LaSbS2Br2 (P21/c): calculated and measured properties

Volume: calculated: AM05 28.77 Å³/atom; revPBE+D3 26.74 Å³/atom; PBEsol 27.27 Å³/atom; r2SCAN 29.59 Å³/atom; HSE06+D3 26.66 Å³/atom; vdW-DF3-opt2 27.67 Å³/atom; LAK 30.58 Å³/atom; PBE0 30.59 Å³/atom; HSEsol 27.86 Å³/atom; LDA 26.06 Å³/atom; HSE06 30.44 Å³/atom; MS2 28.95 Å³/atom; optB86b-vdW 27.79 Å³/atom; PBE 30.62 Å³/atom | expt.: 28.48 Å³/atom (diffraction)